Simulation summary

Al2PAs in R3m, in the Ga2PAs lattice / HSE06+D3(BJ) / calculated minimum vertical band gap: 2.996 eV
HgTe in P3221 / PBE+D3(BJ)-ATM+SOC (remark: without LO-TO splitting) / highest optical phonon frequency at Γ: 165 1/cm; vs observed: HgTe (zinc blende, F-43m): highest zone-centre phonon 116 cm⁻¹ (film, 1.5 K, resonant Raman scattering)
MgZn2O3 in C2/m, ordering with C2/m symmetry, 50% of pairs unlike / PBE / calculated E_g: 1.7 eV; vs observed: MgZn2O3 (alloy, P63mc): band gap 3.99 eV (film, optical transmission)
CuAu-ordered GaAlN2 / PBE+D3(BJ) / bulk elastic modulus: 188 GPa
Pb4Se3Te in C2/m / PBE (remark: doubtful: the gap is so narrow that the bands may be inverted) / average electron effective mass: 0.09 m_0
Ta2MoReS8 in Cm, +1.2% (100) biaxial strain / PBEsol (remark: doubtful) / N(E) within ~0.4 eV of E_F: 0.235 states/eV per atom
AlB2As3 in P-3m1, at 1 gigapascals / PBE+D3(BJ) / volume change: -1.488 %
In4GaP5 in Imm2, uniaxial strain ε = +1.5% along [001] / HSE06@PBE / calculated E_g: 1.4 eV; vs observed: unstrained Ga0.2In0.8P (alloy, F-43m): band gap 1.54 eV (single crystal, 300 K, direct, absorption)